Calculated properties

Q: What does r2SCAN+rVV10 shifted to the HSE06 gap give for C7H6Cl4N2O2 (Cc)?
A: The nb(589 nm) is 1.66, the index of refraction at 589 nm along a principal axis tilted 22° from a is 1.75 and the principal index of refraction at λ = 589 nm with vibration direction 20° from c is 1.96.

Task: estimate the r2SCAN shifted to the HSE06 gap result for CsRbCeF6 (P-31c, no. 163).
Answer: ordinary refractive index at 589 nm 1.45 and real part of the refractive index for E ∥ c at 589 nm 1.43

Q: What does r2SCAN+rVV10 shifted to the HSE06 gap give for Rb3La2NdTe6 (C2/m)?
A: The refractive index at 589 nm normal to the ab plane is 2.54, the nb(589 nm) is 2.81 and the n (E ∥ a, λ = 589 nm) is 2.81.

Q: What does r2SCAN shifted to the HSE06 gap give for Ca2SnO2S2 (C2/m, no. 12)?
A: The index of refraction at 589 nm along a principal axis tilted 21° from a is 2.14, the principal index of refraction at λ = 589 nm with vibration direction 12° from c is 2.29 and the nb(589 nm) is 2.36.

Q: What does r2SCAN+U shifted to the HSE06 gap give for pyrophanite (MnTiO3) (R-3)?
A: The ordinary refractive index at 589 nm is 2.39 and the real part of the refractive index for E ∥ c at 589 nm is 2.27.
In experiments on it, the refractive index is 2.481 (pyrophanite, at 589 nm, in the basal plane) and the refractive index is 2.21 (at 589 nm, along c).

Task: estimate the r2SCAN+rVV10 shifted to the HSE06 gap result for Cs3K2CuSb2 (R-3m, no. 166).
Answer: ordinary refractive index at 589 nm 2.89 and real part of the refractive index for E ∥ c at 589 nm 3.46

Task: estimate the r2SCAN+rVV10 shifted to the HSE06 gap result for SrCaMgAsP (Cmc21).
Answer: n (E ∥ a, λ = 589 nm) 3.12, nb(589 nm) 3.13 and real part of the refractive index for E ∥ c at 589 nm 3.06

Q: What does r2SCAN shifted to the HSE06 gap give for La5AgS8 (I-4, no. 82)?
A: The ordinary refractive index at 589 nm is 2.87 and the real part of the refractive index for E ∥ c at 589 nm is 2.84.

Q: What does r2SCAN shifted to the HSE06 gap give for Ag2CrO4 (I-42m, no. 121)?
A: The ordinary refractive index at 589 nm is 2.53 and the real part of the refractive index for E ∥ c at 589 nm is 2.98.

Q: What does r2SCAN+U shifted to the HSE06 gap give for Y3MnO6 (Cmc2_1, no. 36)?
A: The n (E ∥ a, λ = 589 nm) is 2.00, the nb(589 nm) is 2.08 and the real part of the refractive index for E ∥ c at 589 nm is 2.14.

Q: What does r2SCAN+rVV10 shifted to the HSE06 gap give for C12H11Br4NO2 (P2_1, no. 4)?
A: The principal index of refraction at λ = 589 nm with vibration direction 30° from c is 1.73, the nb(589 nm) is 1.75 and the index of refraction at 589 nm along a principal axis tilted 13° from a is 1.78.

Q: What does r2SCAN shifted to the HSE06 gap give for RaCu2S2 (I4/mmm, no. 139)?
A: The ordinary refractive index at 589 nm is 2.82 and the real part of the refractive index for E ∥ c at 589 nm is 2.96.

Task: estimate the r2SCAN+rVV10 shifted to the HSE06 gap result for Rb2ZnPH (P21/m).
Answer: real part of the refractive index for E ∥ c at 589 nm 2.21, refractive index at 589 nm normal to the bc plane 2.37 and nb(589 nm) 2.87

Q: What does r2SCAN+rVV10 shifted to the HSE06 gap give for ordered MoTe1.5Se0.5 (P3m1, no. 156)?
A: The ordinary refractive index at 589 nm is 5.57 and the real part of the refractive index for E ∥ c at 589 nm is 4.11.

Task: estimate the r2SCAN shifted to the HSE06 gap result for CuO (I4/m, no. 87).
Answer: ordinary refractive index at 589 nm 2.45 and real part of the refractive index for E ∥ c at 589 nm 3.29
When CuO (C2/c) is measured, the refractive index is 2.54 (extrapolated to infinite wavelength). When CuO (tenorite, C2/c) is measured, the refractive index is 2.63 (at 589 nm, single value given for biaxial crystal).

Q: What does r2SCAN+rVV10 shifted to the HSE06 gap give for Cd4GeSe6 (Cc)?
A: The principal index of refraction at λ = 589 nm with vibration direction 4° from c is 2.82, the nb(589 nm) is 2.83 and the refractive index at 589 nm nearly normal to the bc plane is 2.87.